DFT results

Calculations on AlSbO4 (I41md) with r2SCAN yield a calculated Eg (direct) of 2.35 eV. With DD-r2SCANH with spin-orbit coupling, we obtain for trigonal CdGe2I6 (P-31m, no. 162) a calculated E_gap of 2.97 eV. Calculations on orthorhombic Pd3SrCsSb3 (Pmmm, no. 47) with r2SCAN+rVV10 yield a cell volume per atom of 27.4 A^3/atom. Calculations on tetragonal MgCs3H5 (P4/mmm, no. 123) with r2SCAN yield a formation energy of -0.30 eV per atom. Calculations on MgO: MgO with 1 C, 2 O, 1 Ti and 1 H added, and 1 Mg removed, in charge state +1, structure 8f6919 with our DFT code (PBEsol) yield an energy referenced to the starting point of -10.89 eV. With r2SCAN, we obtain for tetragonal Al5CuTi2 (P4/mmm, no. 123) a calculated E_gap of 0.00 eV. Calculations on rhombohedral Sc2BiRbO6 (R-3, no. 148) with r2SCAN yield a formation energy of -2.48 eV per atom. Calculations on CaHPO4 (Cc) with r2SCAN yield a cell volume per atom of 11.0 A^3/atom. In experiments on CaHPO4 (P1), the volume is 11.05 Å³/atom (diffraction). With r2SCAN, we obtain for tetragonal Ir2BaB2H (P4/mmm, no. 123) a net magnetic moment μ of 0.00 μB/atom. With our DFT code (LDA), we obtain for Zr on nitride planes Al·Al·Al·Al·Al·Al·Ga·Al·Al·Al·Al·Ga·Ga·Ga on GaN at −2.4% strain, In in channel plane 2 (remark: planes in order from the GaN) an average potential barrier height of 1.81 eV, a minimum rumpling of a nitride plane of 0.58 Å, a depth of the 2DEG in the channel of 3.47 Å and an energy splitting between quantized subbands of 1.11 eV. Calculations on the (110) facet of orthorhombic TiAs2 (titanium diarsenide) (Pnnm, no. 58) (another cut of the same face) with r2SCAN yield a surface energy σ of 0.88 J/m^2. With VASP (PBEsol), we obtain for a Σ7(21-30) titanium bicrystal with two Re impurity atoms at the interface a work of separation of 4.03 J/m^2 and a GB segregation energy of -1.04 eV per solute. Calculations on GaAl3O6 (R3) with QSGW with the vertex yield a QP energy gap at the vertex-corrected QSGW level of 8.81 eV and a smallest direct gap in vertex-corrected quasiparticle self-consistent GW of 8.89 eV. In experiments on GaAl3O6 (alloy, R-3c), the band gap is 7.88 eV (film, XPS energy-loss onset). With r2SCAN, we obtain for orthorhombic Cu9K2S6 (Amm2, no. 38) a net magnetic moment μ of 0.00 μB/atom. With r2SCAN, we obtain for the (110) surface of rock-salt VH (Fm-3m) an electron work function of 4.23 eV. With r2SCAN, we obtain for ThAl2Si (P-3m1) a ρ of 5.93 g/cc, an energy relative to the most stable decomposition products of 48 meV per atom, a cohesive energy Ec of 4.85 eV per atom and a total density of states (TDOS) at EF of 0.28 per eV per atom. Calculations on a (010)-oriented orthorhombic Pd4Ba5As4 surface (Immm, no. 71) with r2SCAN yield an electron work function of 1.75 eV. With our DFT code (PBEsol), we obtain for Si: silicon with 3 B added and 1 Si removed, in charge state −1, structure 6aa572 an energy referenced to the starting point of 0.09 eV. Calculations on tetragonal AcOBr (actinium oxybromide) (P4/nmm, no. 129) with r2SCAN+D4 yield a net magnetic moment μ of 0.00 μB/atom. Calculations on cubic GaIr (P213, no. 198) with r2SCAN yield a formation energy of -0.42 eV per atom. As measured, GaIr (Pm-3m) has a formation enthalpy of -86.6 kJ/mol, or -0.449 eV per atom (give or take 0.019, by direct synthesis calorimetry). Calculations on orthorhombic KAs4O6Cl (Fmm2, no. 42) with HSE06 yield a calculated Eg (direct) of 2.25 eV. Calculations on monoclinic GaLi3GeO5 (C2/m, no. 12) with r2SCAN yield a formation energy of -2.14 eV per atom. With r2SCAN, we obtain for Mg2Ga (I4/mmm) a net magnetic moment μ of 0.00 μB/atom. With VASP (PBEsol), we obtain for a Σ5(310) Cu boundary containing B and Zr solutes a grain boundary energy of -1.56 J/m^2, a GB segregation energy of -1.63 eV per solute and an excess free volume per unit boundary area of 1.29 Å.